Simulation summary

1. Cd₃CaSe₂Te₂ (P3m1): HSE06 mean atomic volume 33.9 Å3/atom
2. Bi₃La₄Te (P2/c), +1% equibiaxial strain in (100): HSE06 mean atomic volume 36.1 Å3/atom
3. CoIrScGe (F-43m), under 15 GPa pressure: PBEsol mean atomic volume 13.1 Å3/atom
4. YbTlBr₃ (Pm-3m): r²SCAN (remark: doubtful: two programs disagree under PBEsol) mean atomic volume 34.6 Å3/atom
5. WHfO₄ (P-42₁m): PET-OMat-S (machine-learned potential) (remark: doubtful: it relaxed to a cell whose proportions differ from the given one's by over 8%) mean atomic volume 12.6 Å3/atom
6. C₁₈H₁₂AuS₁₂ (P-1): HSE06+D3(BJ) mean atomic volume 12.6 Å3/atom; vs measured: volume = 12.71 Å³/atom (9 K, diffraction)
7. TiWNiSi3 (Amm2): BEEF-vdW mean atomic volume 13.7 Å3/atom
8. 21H-SiC (P3m1), +3% equibiaxial strain in (0001): r²SCAN mean atomic volume 10.9 Å3/atom; vs measured: unstrained SiC (24-layer polytype, R3m): volume = 10.37 Å³/atom (diffraction)
9. Sn₄NiMn (P4/mmm): PBEsol (remark: not the ground state) mean atomic volume 20.3 Å3/atom
10. HgPb₂O₂Cl₂ (C2/m): HSE06 mean atomic volume 22.9 Å3/atom
11. FeCoNi2B4 (Pm): PET-OMat-S (machine-learned potential) mean atomic volume 7.9 Å3/atom
12. Rh₈Ru (I4/mmm): r²SCAN mean atomic volume 13.7 Å3/atom